| compound | space group | case | functional | remark | result | experiment |
|---|---|---|---|---|---|---|
| PtTi | Pnma | - | EAM (force field) | doubtful: it relaxed to a cell whose proportions differ from the given one's by over 8% | volume per atom 16.2 Å³ per atom | PtTi (Pm-3m): volume = 16.26 Å³/atom (diffraction) |
| Fr2NbSeBr5 | I4mm | - | DFT-r2SCAN | - | unit-cell parameter a 7.728 Å; lattice constant c 11.17 Å | - |
| Ga3In3STe5 | Cm | 2D form, 2-layer stack | HISS | - | calculated minimum direct band gap 1.899 eV; direction-averaged hole mass m_h (harmonic mean) 0.767 m0 | - |
| alpha-SnS | Pnma | Br substituting for S, 1 in 16 | vdW-DF3-opt1 | - | calculated largest eigenvalue gap in the neighborhood of the Fermi level 0.828 eV; calculated energy separation between the highest filled and lowest empty states 0.000 eV | undoped SnS (herzenbergite, Pnma): band gap = 1.1 eV (indirect) |
| Ba2CN2BrI | Cm | neutral N-on-Br antisite, 28-atom cell, from the pure elements | DFT (LDA) | doubtful: it includes the strain energy of another functional's geometry | formation energy 6.71 eV | - |
| MnO3Zr | R3c | point defect He_i⁰, supercell size: 40 atoms | DFT-r2SCAN | - | max. displacement of host atoms 0.154 Å | - |
| Si11Sn | P31m | point defect O_i⁰, silicon-rich, 36 atoms/cell | optPBE-vdW | doubtful: it includes the strain energy of another functional's geometry | formation energy -2.73 eV | - |
| CaCoSb2 | P4/nmm | - | TASK | - | density of electronic states g(E) within roughly 0.4 eV on either side of the Fermi level 0.547 states/eV per atom; spin polarization ratio near the Fermi energy -16.87 %; highest spin magnetic moment among all atomic sites 1.121 μB | - |
| NiAu2 | I4/mmm | - | DFT-PBEsol | - | unit-cell parameter a 2.841 Å; lattice constant c 10.98 Å; mass density 16.95 g cm⁻³; average nearest-neighbor distance 2.628 Å; shortest nearest-neighbor distance 2.628 Å | - |
| awaruite (FeNi3) | - | - | MS-PBEl | - | density of electronic states g(E) within roughly 0.4 eV on either side of the Fermi level 0.674 states/eV per atom; spin polarization ratio near the Fermi energy -60.27 %; highest spin magnetic moment among all atomic sites 3.056 μB | ordered moment = 2.97 μB (Cu3Au type, for Fe, ordered, neutron diffraction) |
| WC-type TeZr | - | point defect Na_Zr, 2.78% Na-doped | DFT-PBEsol | - | density of electronic states g(E) within roughly 0.4 eV on either side of the Fermi level 0.348 states/eV per atom | - |
| Ti3Si5C8 | Cm | P substituting for Si (site 5 of 5), 1 in 10 | WC | doubtful: it includes the strain energy of another functional's geometry | substitution energy E_sub 0.74 eV | - |
| RhAl3 | P63/mmc | Ga substituting for Al (3-fold site), 1 in 24 | DFT-PBEsol | - | density of electronic states g(E) within roughly 0.4 eV on either side of the Fermi level 0.229 states/eV per atom | - |
| Cu2Sb-type MnAlGe | P4/nmm | Ni substituting for Ge, 12.5% Ni | DFT-HSE06 | - | density of electronic states g(E) within roughly 0.4 eV on either side of the Fermi level 0.322 states/eV per atom; spin polarization ratio near the Fermi energy -28.90 %; M_tot per cell 26.25 μB; highest spin magnetic moment among all atomic sites 3.485 μB | - |
| CuPt2Y | I4/mmm | (100) surface, 4.1 Å thick layer | HSE03 | - | density of electronic states g(E) within roughly 0.2 eV on either side of the Fermi level 0.363 states/eV per atom | - |
| MnRu5Al4 | P4/mmm | neutral Ru vacancy (site 2 of 3), 40-atom cell, from the pure elements | DFT-PBEsol | - | formation energy 2.13 eV | - |